SiS2 (P21/c, monoclinic), 2D slab, 1 monolayer by HSE06@PBE -> ionisation energy 7.20 eV
kyanite (Al2SiO5) (P-1), Cd substituting for Al (site 3 of 4), 1 in 8 by PBEsol -> net spin magnetic moment per cell 0.994 μB, largest local magnetic moment (spin contribution) 0.187 μB
In2BAs3 (P3m1, trigonal), neutral interstitial In, +3% biaxial strain in the (0001) plane of the ordered structure, 24-atom supercell by WC -> near-Fermi-level density of states (DOS, window half-width ≈ 0.4 eV) 0.170 states/eV per atom
In4Se3S (Cm) by PBE+D3(BJ) -> ΔHf -0.50 eV per atom
YTaMo4 (F-43m, cubic) by r2SCAN -> near-Fermi-level density of states (DOS, window half-width ≈ 0.4 eV) 0.550 states/eV per atom
FeB-type TiSi (Pnma, orthorhombic), (001) surface plane, 7.5 Å thin film by PBEsol -> near-Fermi-level density of states (DOS, window half-width ≈ 0.2 eV) 1.063 states/eV per atom
B1 InN by HSE06+D3(BJ)-ATM -> calculated maximum gap around the Fermi energy 1.023 eV, calculated HOMO-LUMO energy gap ΔEHL 1.023 eV; vs lab value: InN (phase not stated): band gap 0.7 eV (typical value)
In3GaN2As2 (Pm) by RPBE -> near-Fermi-level density of states (DOS, window half-width ≈ 0.4 eV) 0.121 states/eV per atom
NiSiAs (F-43m, cubic), Ga-for-Si substitution, 1/8 substitution by PBEsol -> unit cell dimension a 5.633 angstrom, ⟨dNN⟩ (dopant site, 4-fold coordination) 2.500 angstrom, change in average atomic volume 0.325 %
Ge3As4 (P-43m, cubic) by r2SCAN -> volume per atom 23.3 Å³ per atom
rock-salt TiN (Fm-3m), O substituting for N, 1 in 16 by r2SCAN -> near-Fermi-level density of states (DOS, window half-width ≈ 0.4 eV) 0.396 states/eV per atom
2H-WS2, 2D slab, thickness of 5 layers by PBE0@PBE -> calculated bandgap 2.26 eV; vs lab value: WS2 (monolayer, P63/mmc): optical gap 1.97 eV (monolayer, photoluminescence)
InGa4AlP6 (P1, triclinic), neutral Ga vacancy (site 3 of 4), 24-atom host supercell by HSE06 (remark: doubtful: the moment doesn't fit the electron count, so bands are partly filled on this k-mesh) -> calculated maximum gap around the Fermi energy 1.064 eV, calculated HOMO-LUMO energy gap ΔEHL 0.000 eV, net spin magnetic moment per cell 1.999 μB, largest local magnetic moment (spin contribution) 0.246 μB
PdPtGe2 (Pmn21, orthorhombic), (100) surface plane, 3.6 Å thin film by PBEsol -> near-Fermi-level density of states (DOS, window half-width ≈ 0.2 eV) 0.391 states/eV per atom
MoAsP (Cm, monoclinic) by PET-MAD-S 1.6 (machine-learned potential) -> transverse acoustic velocity vT in polycrystalline form 3.656 km s⁻¹, θD from the mean sound velocity 478.1 K
hexagonal GaTe (P63/mmc), sheet, 4 layers by PBE+D3(BJ) -> calculated lowest direct bandgap 0.936 eV; vs lab value: GaTe (P63/mmc): smallest direct gap 1.45 eV (film, optical transmission)
MgHfO3 (R3c, rhombohedral), neutral Hf vacancy, 40-atom host supercell by PBEsol -> net spin magnetic moment per cell 4 μB, largest local magnetic moment (spin contribution) 0.547 μB
FeIrAl2 (Fm-3m, cubic), Zn-for-Al substitution, 25% Zn doping by WC -> near-Fermi-level density of states (DOS, window half-width ≈ 0.4 eV) 0.787 states/eV per atom, spin polarization near the Fermi level -60.60 %, net spin magnetic moment per cell 1.673 μB, largest local magnetic moment (spin contribution) 0.835 μB
Au4Ag (P-1) by EAM (force field) -> volume per atom 16.9 Å³ per atom
scheelite-type NaO4I, (001) surface plane, 11.7 Å thin film by PBEsol -> surface energy per unit area 0.20 J/m2
Y2O3 (R-3c), (0001) surface, 7.5 Å film by PBEsol -> surface energy per unit area 1.49 J/m2; vs lab value: Y2O3 (cubic, Ia-3): mean surface energy 1.66 J/m² (surface enthalpy)
rhombohedral SbI3 (R-3, rhombohedral), 2D slab, 1 monolayer by rev-vdW-DF2 -> ΔHf -0.58 eV per atom
Ta, slab cut parallel to the (001) plane, ~10 Å thick, outermost Ta replaced by Au by SCAN -> work function φ 5.11 eV
Bi4S3Te3, I substituting for S (3-fold site) in a sheet, 1 in 6 by revPBE+D3(BJ) -> calculated maximum gap around the Fermi energy 0.640 eV, calculated HOMO-LUMO energy gap ΔEHL 0.000 eV
Na2Te (Fm-3m, cubic), (110) surface plane, 15.5 Å thin film by PET-OMat-S (machine-learned potential) -> surface energy per unit area 0.26 J/m2
3C-SiC, (110) surface plane, 9.3 Å thick hydrogen-passivated film by SevenNet-0 (machine-learned potential) -> surface formation energy with respect to the bulk and H2 molecules -0.216 J/m2
BiSb3Te6 (P1, triclinic), neutral Sb vacancy (site 3 of 3), 30-atom host supercell by PBE+D3(BJ) -> calculated maximum gap around the Fermi energy 0.321 eV, calculated HOMO-LUMO energy gap ΔEHL 0.000 eV; vs lab value: undoped BiSb3Te6 (alloy, R-3m): band gap 0.17 eV (FTIR absorption edge)
TaV3Nb2N6 (P-6, hexagonal) by PET-OMat-S (machine-learned potential) -> ΔHf -1.06 eV per atom
ordered PbSe0.5Te0.5 (R-3m, rhombohedral), (11-20) surface plane, 6.8 Å thin film by PBE -> work function φ 4.44 eV
TiPdSi2 (P21/m), (010) surface, 7.0 Å film by PBEsol -> work function φ 4.54 eV
CdHgTe2 (Pmn21), (100) surface, 6.9 Å film by HSEsol -> electron affinity (EA) 3.70 eV
ilmenite CdSnO3, (11-20) surface plane, 5.5 Å thin film by PBE (remark: doubtful: it includes the strain energy of another functional's geometry) -> surface energy per unit area 0.93 J/m2